Calculations on C15 HfNi2 (No. 227) with PET-OMat-S (machine-learned potential) yield a minimum optical phonon frequency ω_min at the Γ point (imaginary modes negative) of 82.62 1/cm.
Calculations on In2AlAsSb2 (No. 44) (at 3 GPa) with LDA yield a theoretical Eg (direct) of 0.367 eV.
In experiments on MgZn2O3 (alloy, P63mc), the band gap is 3.99 eV (film, optical transmission). Calculations on MgZn2O3 (Cmc21) (+1.6% uniaxial strain along [010], other dimensions held) with HSE06@PBE yield a theoretical Eg (direct) of 3.017 eV.
Calculations on AuAlMn3O8 (Cm) with SevenNet-0 (machine-learned potential) (remark: doubtful: it relaxed to a cell whose proportions differ from the given one's by over 8%) yield a volume per atom of 11.8 Å³/atom.
Calculations on Ru2GeSi (No. 123) with PBEsol yield a mean density of states in a window of roughly ±0.2 eV centred on EF of 0.167 states/eV per atom.
With PBE, we obtain for rock-salt LuTe (Fm-3m) a mean density of states in a window of roughly ±0.2 eV centred on EF of 0.589 states/eV per atom, an average band velocity magnitude at EF of 7.746 10⁵ m/s, a Voigt–Reuss–Hill shear modulus of 16.42 GPa, a Young's modulus (Voigt–Reuss–Hill average) of 45.47 GPa, a single-crystal elastic constant C11 of 167.0 GPa and a single-crystal elastic constant C12 of 14.80 GPa.
In the lab, unstrained SrZn2Ge2 (I4/mmm) shows a band gap of 0 eV (metallic, no gap). Calculations on SrZn2Ge2 (No. 139) (+2% uniaxial strain along [100]) with PBE yield a theoretical band gap Eg of 0.00 eV.
Calculations on PbSi4Ge5 (I-4m2) with PBE (remark: doubtful) yield a mean density of states in a window of roughly ±0.2 eV centred on EF of 0.051 states/eV per atom.
In the lab, S (Pnnm) shows a volume of 26.05 Å³/atom (diffraction). Calculations on cyclododecasulfur (elemental sulfur) with PET-OMAD-S+D3(BJ) (machine-learned potential) yield a volume per atom of 22.3 Å³/atom.
Calculations on FeCoNi2 (No. 8) (+3% biaxial strain in the (001) plane) with LDA yield a volume per atom of 10.5 Å³/atom.
With PBEsol, we obtain for TiNb (No. 65) a volume per atom of 16.9 Å³/atom.
Calculations on rutile TiO2 (P42/mnm) (+2.25% biaxial strain in the (001) plane) with r2SCAN yield a strain energy of 11.34 meV per atom and a direction-averaged in-plane stress σip (positive for tension) of 7.849 GPa.
With MACE-MPA-0 (machine-learned potential), we obtain for ZrPtP2Cl2 (No. 10) a formation energy of -0.56 eV per atom.
Calculations on collinsite (Ca2MgH4P2O10) with PBEsol yield a theoretical Eg (direct) of 5.654 eV.
Calculations on Ca2Y2CAs2 (No. 187) (+3% shear strain between [0001] and [1-100]) with PBEsol (remark: doubtful) yield a mean density of states in a window of roughly ±0.2 eV centred on EF of 0.108 states/eV per atom.
With PBE+U, we obtain for RbCrV2O7 (No. 13) a formation energy of -2.37 eV per atom.
With PBE, we obtain for NaBiTi2O6 (P4mm) (remark: doubtful: it relaxed to a cell whose proportions differ from the given one's by over 8%) an orientationally averaged effective hole mass (harmonic average) of 1.534 m0 and an E − E(P4/mmm) of -57.63 meV per atom.
Calculations on PbCdTe2 (No. 12) (-1.5% biaxial strain in the (001) plane) with HSE06 yield a theoretical band gap Eg of 0.34 eV.
Calculations on Ga2BiSe4 (No. 126) with LDA yield an electron effective mass of 0.26 m0.
With PBE, we obtain for SnGeO2 (No. 99) a theoretical Eg (direct) of 1.909 eV.
With PBEsol, we obtain for LaLuY2O6 (No. 6) (-3% uniaxial strain along [010]) a strain energy of 3.244 meV per atom and an applied uniaxial stress (σ > 0 for tension) of -2.600 GPa.
With PBE, we obtain for KLiTa2O6 (No. 160) (remark: without LO-TO splitting) a highest optical phonon frequency at Γ of 920 1/cm.
Calculations on NiZnTi2O6 (No. 146) (-2% uniaxial strain along [1-100]) with PBEsol yield a volume per atom of 10.0 Å³/atom.
With PBEsol, we obtain for GeSi3O8 (No. 5) (-1.5% biaxial strain in the (001) plane) a distance from O to its farthest first-shell neighbor of 1.743 Å.
Calculations on Bi2STe2 (No. 160) with PBE+D3(BJ) yield an electron effective mass of 0.14 m0.
With PET-OMat-S (machine-learned potential), we obtain for VCoSi (No. 216) (remark: without LO-TO splitting) a highest optical phonon frequency at Γ of 356 1/cm.
In the lab, ZnSe (F-43m) shows a band gap of 2.7 eV (p-type). With PBEsol+D3(BJ), we obtain for cubic zinc monoselenide a theoretical band gap Eg of 1.37 eV.
Calculations on a sheet of Ta2CS2 with PBE yield a WF of 5.34 eV.
Calculations on NiAl2 (No. 71) with RPBE yield a volume per atom of 13.6 Å³/atom.
With LDA, we obtain for CSi5N8 (No. 82) (-1.5% uniaxial strain along [001]) (remark: doubtful) an orientationally averaged effective hole mass (harmonic average) of 1.496 m0.
With LDA, we obtain for GeBi2Te4 (No. 166) (-1% biaxial strain in the (0001) plane) an orientationally averaged effective hole mass (harmonic average) of 0.052 m0, a strain energy of 1.526 meV per atom and a direction-averaged in-plane stress σip (positive for tension) of -0.804 GPa.
Calculations on CoCd5O6 (P3m1) with CHGNet 0.3.0 (machine-learned potential) yield a volume per atom of 16.3 Å³/atom.